Calculated properties

tetragonal CsLi2Br3 (No. 115) / r²SCAN / Hill shear modulus: 9.16 GPa / E_VRH: 23.63 GPa / elastic constant C11: 32.54 GPa / elastic constant C12: 9.06 GPa / elastic constant C13: 15.39 GPa
tetragonal Cu2AlGaSe4 (No. 82) / PBEsol+SOC / effective mass of electrons: 0.07 mₑ
tetragonal MgPb4SSe4 (No. 87), ε_biax = +0.5% in the (001) plane / GLLB-SC / effective mass of electrons: 0.24 mₑ
tetragonal LiCd2InTe4 (No. 121) / mTASK / hole effective mass (harmonic mean over directions): 0.362 mₑ
rhombohedral LiIrPb2O6 (No. 146) / PBEsol / bulk elastic modulus: 64 GPa
rhombohedral AlB6Sb7 (No. 146) / TASK / hole effective mass (harmonic mean over directions): 0.167 mₑ
Na4MgSi2Se6 (C2), -2% uniaxial strain along [100] / MS1 / calculated band gap Eg: 3.5 eV; vs experiment: unstrained Na4MgSi2Se6 (C2): band gap = 2.85 eV (UV-vis-NIR diffuse reflectance)
Ga5Al2As3Sb4 (R3m) / r²SCAN / crystal density: 5.023 g/cc / average nearest-neighbour interatomic distance: 2.537 Å / cell parameter a: 4.209 Å / c lattice constant: 72.05 Å / mean As-site bond distance (CN = 4): 2.522 Å
stannite Cu2HgSiTe4 (No. 121), at 3 GPa / HSE06 / cell parameter a: 6.051 Å / c lattice constant: 11.70 Å / crystal density: 6.714 g/cc / average nearest-neighbour interatomic distance: 2.552 Å / shortest Te–neighbor distance in the first coordination shell: 2.508 Å / maximum distance from Te to its first-shell neighbors: 2.798 Å; vs experiment: Cu2HgSiTe4 (tetragonal, I-42m) at ambient pressure: a = 6.095 Å, density = 6.5416 g/cm³ (calculated from X-ray cell)
Ba2SrCl6 (P-62m) / PBEsol / atomic volume: 27 Å3/atom
tetragonal WIr5Al4 (No. 123) / HSE06 / mean density of states in a window of roughly ±0.2 eV centred on EF: 0.112 states/eV per atom
orthorhombic Sr2TaNO3 (No. 71), ε_biax = -1.5% in the (001) plane / r²SCAN / calculated lowest direct band-gap energy E_dir: 1.040 eV